At the PET-MAD-S 1.6 (machine-learned potential) level, HgS (mercuric sulfide) (P6<sub>3</sub>mc) (+2.25% (0001) biaxial strain, out-of-plane dimension fixed) (remark: without LO-TO splitting) shows a highest phonon wavenumber at q = 0 (without LO–TO splitting) of 260 cm^-1. Measurements on unstrained HgS (cinnabar, P3121) find a highest zone-centre phonon of 347.6 cm⁻¹ (powder, Raman spectroscopy).